formula & space group & functional & atomic volume [Å3/atom] & measured \\
\hline
Ho5IO12Sr & P1 & PBE & 14.2 & - \\
Br6H4N5P3 & Cm & r2SCAN+D4 & 20.3 & - \\
defect chalcopyrite Ga2HgS4 & - & r2SCAN & 22.9 & volume = 22.21 Å³/atom (diffraction) \\
BaH3O5Ta & P1 & r2SCAN+rVV10 & 10.8 & - \\